r²SCAN+D4 gives ClH2LuO2 in P21/m a density ρ of 5.97 g/cm³ and an energy above the convex hull of competing phases of -40 meV/atom.
r²SCAN predicts that double perovskite GdO6Sr2Ta (remark: the magnetic order is undecided) has a largest atom-resolved magnetic moment of 6.84 Bohr magnetons, a saturation magnetisation μ_0M_s of 0.57 T and a magnetic energy difference ΔE = E_other − EFM (lowest-energy other order) of 0.0 meV per magnetic atom.
r²SCAN+rVV10 predicts that Mn2NiO6V in P1 has a calculated energy gap of 0.00 eV.
HSE06 gives F4NaTm in Cmcm (remark: 4f levels left out) a calculated energy gap of 9.38 eV.
PBE gives LiPd in Fd-3m a ΔHf of -0.34 eV per atom.
r²SCAN predicts that Ba3Hf2Np2O13 in I4/mmm has a mean atomic volume of 14.7 Å³/atom.
r²SCAN gives CrNa2Te2 in Immm a mean atomic volume of 34.0 Å³/atom.
r²SCAN+U predicts that Cl7Co2W in P2/c has a density ρ of 3.29 g/cm³ and an energy above the convex hull of competing phases of 20 meV/atom.
r²SCAN gives CuFeSSe in Pna21 a magnetization M of 0.00 μ_B/atom.
r²SCAN gives KPt4SiAs2 in P4/mmm (no spin) a ΔHf of -0.61 eV per atom.
rev-vdW-DF2 predicts that BrCl3O in P21/m has a ΔHf of -0.01 eV per atom.
r²SCAN+U predicts that F11Fe2Rb7 in C2/c has a mean atomic volume of 18.9 Å³/atom.
r²SCAN+rVV10 gives CsI3Mn in P63/mmc a mean atomic volume of 39.1 Å³/atom. Experiment gives it a volume of 40.42 Å³/atom (diffraction).
r²SCAN+U gives F6MoNaNi in P42nm a density ρ of 4.21 g/cm³ and an energy above the convex hull of competing phases of 3 meV/atom.
r²SCAN+U predicts that CoF3 in I41/a has a density ρ of 2.90 g/cm³ and an energy above the convex hull of competing phases of 27 meV/atom. In the lab, CoF3 (hexagonal, R-3c) shows a density of 3.88 g/cm³.
r²SCAN gives CaN2Si in I-42d (gap: HSE06, wavelength: 589, thickness: 500) a calculated Kane energy EP of the lowest direct interband transition of 0.03 eV.